First-principles data

Task: estimate the DFT (PBE) result for indium(II) telluride-II (at 1 gigapascals).
Answer: calculated band gap 0.0 eV
Experiment gives InTe (I4/mcm) at ambient pressure a band gap of 0.22 eV (polycrystal, optical absorption).

Q: What does DFT (PBE) give for In3GaO6 (space group #146) (ε_biax = -3% in the (0001) plane)?
A: The calculated band gap is 1.3 eV.

Q: What does PBE0@PBE give for zinc-blende ZnS (uniaxially strained by +1.6% along [001], zero transverse strain)?
A: The calculated band gap is 3.8 eV.
Experiment gives unstrained ZnS (zincblende, F-43m) a band gap of 3.68 eV (300 K).

Q: What does r2SCAN meta-GGA give for K2PbSnF6 (space group P4/mmm)?
A: The calculated band gap is 2.3 eV.

Task: estimate the HSE06 hybrid DFT result for SrSnTi2O6 (space group #121).
Answer: calculated band gap 2.3 eV

Task: estimate the DFT (PBEsol) result for a 2D slab of indium(II) sulfide (in-plane strain: +1.5%, biaxial).
Answer: calculated band gap 1.6 eV

Task: estimate the r2SCAN meta-GGA result for anatase hafnium(IV) oxide (-3% (001) biaxial strain, out-of-plane dimension fixed).
Answer: calculated band gap 5.3 eV
Measurements on unstrained HfO2 (phase not stated) find a band gap of 5.8 eV.

Task: estimate the PBE0@PBE result for osmium sesquisilicide (space group #60) (ε_biax = -1.5% in the (001) plane).
Answer: calculated band gap 1.8 eV
In the lab, unstrained Os2Si3 (Pbcn) shows a band gap of 2.3 eV (direct, approximate).

Q: What does DFT (PBEsol) give for β′-ZnAg?
A: The calculated band gap is 0.0 eV.
As measured, ZnAg (phase not stated) has a band gap of 0 eV (metallic, no gap).

Q: What does DFT-LDA give for AuInCr4Te8 (space group F-43m)?
A: The calculated band gap is 0.0 eV.

Q: What does WC give for HfZrO4 (space group Cmmm) (+3% uniaxial strain along [100], other dimensions held)?
A: The calculated band gap is 3.5 eV.

Task: estimate the DFT (PBEsol) result for Zn2ScAl3O8 (space group #8) (same cell size and shape as Zn2GaAl3O8).
Answer: calculated band gap 2.7 eV